Computed values

NdPt₂Si₂ (#129), Hᵢ / r2SCAN (remark: 4f moments left out) / E_b of one added H atom -0.45 eV / partial atomic volume of a single added H atom 2.1 Å³ / change in the cell's net magnetic moment due to a single hydrogen interstitial 0.00 μB
CaSnS₃ (#15) / r²SCAN+rVV10 / magnetic moment per atom 0.0 μ_B/atom
LaRhPb (#189) / PBE / magnetic moment per atom 0.0 μ_B/atom
CaCo₂Si₂ (#139) / PBE / volume 15 A^3/atom
YCBr (C2/m) / r²SCAN+D4 / formation energy from the elements -1.3 eV per atom
tetragonal TiRh / r²SCAN+rVV10 / volume 15 A^3/atom [expt.: volume = 14.60 Å³/atom (diffraction)]
CsLaSe2 (R-3m) / HSE06 / theoretical minimum direct band gap 3.24 eV
BaMg₂BiSb (#156) / HSE06 / formation energy from the elements -0.8 eV per atom
KSnP (P63mc) / HSE06 / theoretical E_gap 1.5 eV
Na₃AlTe₃ (#15), Sb_Te / r²SCAN+rVV10, against HSE06's band edges / donor level below the CBM 2.15 eV / acceptor transition level of the dopant relative to the valence-band maximum 1.13 eV / deepest defect transition level, from the nearer of the VBM and CBM 1.13 eV
LaPd2Zn2 (I4/mmm) / r2SCAN / formation energy from the elements -0.7 eV per atom
ZrV₂Ru₅Ge₂ (#166) / r2SCAN / magnetic moment per atom 0.0 μ_B/atom